compound & space group & experiment & method & result \\
\hline
Bi$_2$SnS$_4$ (bismuth tin sulfide) & R-3m & - & HSE06 hybrid DFT & theoretical least direct gap 1.12 eV \\
CaTaO2N & Cc & CaTaO2N (Pnma): optical gap = 2.48 eV (powder, 298 K, approximate absorption onset, UV-Vis reflectance) & HSE06 hybrid DFT & theoretical least direct gap 2.49 eV \\
TlPbLuF$_6$ (thallium lead lutetium fluoride) & F-43m & - & HSE06 hybrid DFT & theoretical least direct gap 5.43 eV \\
AcAl$_2$H (actinium aluminum hydride) & P3m1 & - & HSE06 hybrid DFT & theoretical least direct gap 0.73 eV \\
K$_3$HBr$_2$ & P-3m1 & - & HSE06 hybrid DFT & theoretical least direct gap 5.06 eV \\
NaZn$_2$ScS$_4$ (sodium zinc scandium sulfide) & P3m1 & - & HSE06 hybrid DFT & theoretical least direct gap 3.54 eV \\
potassium magnesium phosphate (KMgPO$_4$) & Pna2$_1$ & - & HSE06 hybrid DFT & theoretical least direct gap 6.47 eV \\
Rb2UTiO6 & R3m & - & r2SCANh & theoretical least direct gap 3.10 eV; theoretical band gap with spin-orbit coupling 2.72 eV; density 6.64 g/cm³ \\
Rb$_3$Sn$_2$Br$_9$ (rubidium tin bromide) & P3m1 & - & HSE06 hybrid DFT & theoretical least direct gap 1.31 eV \\
thorium oxysulfide (ThOS) & R-3m & ThOS (P4/nmm): band gap = 2.22 eV (single crystal, single-crystal optical absorption) & HSE06 hybrid DFT & theoretical least direct gap 4.09 eV \\
ordered BiI$_{2.5}$Cl$_{0.5}$ & Cm & - & HSE06 hybrid DFT & theoretical least direct gap 3.14 eV \\
ordered Cd$_{0.8}$Zn$_{0.2}$Te & I-4 & Cd0.8Zn0.2Te (alloy, F-43m): optical gap = 1.57 eV (300 K, transmission cut-on energy, optical transmission) & HSE06 hybrid DFT & theoretical least direct gap 1.69 eV \\
BeOHF & R3 & - & HSE06 hybrid DFT & theoretical least direct gap 8.24 eV \\
PbPtF$_8$ (lead platinum fluoride) & C2 & - & r2SCAN meta-GGA & theoretical least direct gap 1.60 eV \\
AlSbI$_5$ & P-1 & - & r2SCAN+D4 & theoretical least direct gap 1.52 eV \\
SnGeO$_3$ & R-3 & - & HSE06 hybrid DFT & theoretical least direct gap 4.14 eV; theoretical band gap with spin-orbit coupling 3.69 eV; density 4.92 g/cm³; energy above competing phases -27 meV/atom \\
Ag$_2$TaNbO$_6$ (silver tantalum niobium oxide) & C2/m & - & HSE06 hybrid DFT & theoretical least direct gap 3.24 eV; theoretical band gap with spin-orbit coupling 3.20 eV \\
Ba$_2$NCl & R-3m & - & HSE06 hybrid DFT & theoretical least direct gap 1.89 eV \\
Sn$_2$Ge$_3$O$_8$ & R-3m & - & r2SCAN meta-GGA & theoretical least direct gap 3.93 eV \\
half-Heusler PtScSb & F-43m & - & HSE06 hybrid DFT & theoretical least direct gap 1.31 eV \\
GaBF$_4$ & Pbcn & - & HSE06 hybrid DFT & theoretical least direct gap 6.19 eV \\
BaCaNI & R-3m & - & HSE06 hybrid DFT & theoretical least direct gap 2.25 eV \\
actinium oxyiodide (AcOI) & P4/nmm & - & HSE06 hybrid DFT & theoretical least direct gap 4.80 eV \\
Li$_4$HgP$_2$ (lithium mercury phosphide) & R3m & - & r2SCAN meta-GGA & theoretical least direct gap 0.58 eV \\
Cu$_2$CaSiSe$_4$ & I222 & - & HSE06 hybrid DFT & theoretical least direct gap 0.99 eV \\
copper vanadium selenide (Cu$_3$VSe$_4$) & Pmn2$_1$ & - & r2SCAN meta-GGA & theoretical least direct gap 0.89 eV \\
MgMnI$_4$ (magnesium manganese iodide) & R-3m & - & HSE06 hybrid DFT & theoretical least direct gap 3.63 eV \\
NO$_2$F$_6$Cl & Cmc2$_1$ & - & HSE06 hybrid DFT & theoretical least direct gap 5.29 eV \\
RbKPdTe2 & Imm2 & - & HSE06 hybrid DFT & theoretical least direct gap 1.77 eV \\
(S2Cl2)(I2) & C2/c & - & rev-vdW-DF2 & theoretical least direct gap 1.32 eV \\
Cr$_2$NiSe$_2$S$_2$ & C2/m & - & r2SCAN meta-GGA & theoretical least direct gap 0.53 eV \\
Si$_2$P$_4$O$_3$F$_2$ & P-1 & - & HSE06 hybrid DFT & theoretical least direct gap 1.44 eV \\